GGA-PBEsol run on FeB-type MnB (space group Pnma), -1.5% uniaxial strain along [010] finished: V/N = 8.0 Å3/atom [lab value: unstrained MnB (Pnma): volume = 8.59 Å³/atom (300 K, diffraction)]